Calculated properties

r²SCAN with spin-orbit coupling gives CaAgBi (space group Pnma) an inversion energy by r2SCAN (negative if inverted) of -0.45 eV.
r2SCAN predicts that Zn<sub>3</sub>In<sub>2</sub>S<sub>6</sub> (space group P2/m) has an electronic permittivity of 5.59, a lowest optical vibration at Γ of 27 cm⁻¹ and a highest vibration at Γ, with the longitudinal shift of 375 cm⁻¹.
r2SCAN gives Mg2PbP2 (space group P63/mmc) a net magnetic moment of 0.00 μB/atom.
r²SCAN+rVV10 gives La2IrI (space group P63/mmc) a formation energy of -1.23 eV/atom.
HSE06 predicts that TlLaS<sub>2</sub> (space group R-3m) has a theoretical least direct gap of 3.20 eV.
PBE predicts that half-Heusler MgPdSb (space group F-43m) (wavelength: 633, thickness: 10) has a yellowness b* of -26, a chroma C* of 26, a share of sunlight that a flat surface absorbs of 41 %, a share of daylight that a film 10 nm thick passes of 64 % and a width of the hyperbolic range of photon energy of 0.00 eV.
r²SCAN with the coupling to phonons gives Ir<sub>3</sub>Te<sub>5</sub>Se (space group P31m) a Sommerfeld coefficient γ in r2SCAN of 27.39 mJ/(mol K²).
r²SCAN, averaged at 300 K predicts that Zn<sub>2</sub>GaSbO<sub>6</sub> (space group R3) has a mean hole mass of 3.37 mₑ.
a fit to the RPA's screening (on r²SCAN's bands) predicts that LiAgI<sub>2</sub> (space group Pmc2<sub>1</sub>) has an inverse range of the screening of 1.15 Å⁻¹.
r²SCAN+rVV10 gives GeIBr (space group P3m1) a density-of-states mass of the electrons of 0.45 mₑ, an electron mass in the lightest direction of 0.28 mₑ, an electron mass in the heaviest direction of 1.44 mₑ, an electrons' distance to the next band at their edge of 0.74 eV, a density-of-states mass of the holes of 6.50 mₑ and a hole mass in the lightest direction of 1.25 mₑ.
r²SCAN+D3 predicts that xenon dichloride (space group P2/c) has a highest vibration at Γ, without the longitudinal shift of 496 cm⁻¹, a frequency of the strongest Raman line of 495 cm⁻¹, a scattering efficiency of the strongest Raman line above 50 cm⁻¹ of 2932.6 10⁻⁹ per cm and steradian, a share of the strongest Raman line in the area of all above 50 cm⁻¹, longitudinal ones aside of 57 % and a scattering efficiency of all the Raman lines above 50 cm⁻¹, longitudinal ones aside of 5120.9 10⁻⁹ per cm and steradian.
r2SCAN predicts that TiCuSiAs (space group P4/nmm) has a plasma energy in r2SCAN of 3.18 eV, a resistivity at 300 K of a square wire 8 nm wide in r2SCAN of 47.8 μΩ cm, a phonon-limited resistivity at 77 K by Ziman's formula in r2SCAN of 2.07 μΩ cm, a rise of the phonon-limited resistivity with temperature at 300 K in r2SCAN of 0.41 % per K, a Drude lifetime of the electrons at 300 K in r2SCAN of 20.3 fs and a ratio of the highest to the lowest resistivity by direction in r2SCAN of 2.97.
r2SCAN predicts that SrPd<sub>2</sub>As<sub>2</sub> (space group I4/mmm) has a least plasma energy over polarisations of 4.37 eV, a share of sunlight that a flat surface absorbs of 48 %, a plasmonic quality −ε1/ε2 at 633 nm of 0.09, a reflectance at 633 nm of 51 %, a transmittance of daylight through a film 10 nm thick of 44 % and a contrast of the reflectance between polarisations at 633 nm of 33 points.
r2SCAN predicts that PtZnGa (space group F-43m) has a net magnetic moment of 0.00 μB/atom.
When SnF2 (P212121) is measured, the volume is 18.11 Å³/atom (diffraction). rev-vdW-DF2 predicts that stannous fluoride (space group C2/c) has a volume of 17.8 Å³/atom.
r2SCAN predicts that CsCd<sub>5</sub>Tl<sub>4</sub> (space group P6mm) has a density of 7.91 g/cm³, an energy above competing phases of 63 meV/atom, a cohesive energy of 1.46 eV/atom and a states at Fermi level of 0.52 per eV per atom.
r2SCAN gives CaLaO(BO<sub>3</sub>) (space group P-6m2) a volume of 14.6 Å³/atom.
r²SCAN+rVV10 gives Y3GePo2 (space group P-3m1) a volume of 29.5 Å³/atom.
r²SCAN+U gives KFeF3 (space group Cmmm) a density of 3.61 g/cm³ and an energy above competing phases of -21 meV/atom.
HSE06 predicts that SrGaGeH (space group P3m1) has a formation energy of -0.53 eV/atom.
phonons alone in PBEsol, at 300 K predicts that RhIr<sub>3</sub>Al<sub>4</sub> (space group P4/mmm) has a mean free path of electrons at 300 K of 70.9 nm.
In the lab, In (I4/mmm) shows a cohesive energy of 57 kcal/mol, or 2.47 eV per atom. In the lab, In (distorted fcc, I4/mmm) shows a density of 7.3 g/cm³. r²SCAN+rVV10 predicts that indium (space group C2/m) has a density of 7.34 g/cm³, a cohesive energy of 2.64 eV/atom and a states at Fermi level of 0.406 per eV per atom.
r2SCAN predicts that RbCaBi (space group P4/nmm) has an electronic permittivity by r2SCAN of 6.07.
a fit to the RPA's screening (on r²SCAN's bands) gives Mg<sub>2</sub>Ga<sub>2</sub>Se<sub>2</sub>S<sub>3</sub> (space group P-3m1) an inverse range of the screening of 1.23 Å⁻¹.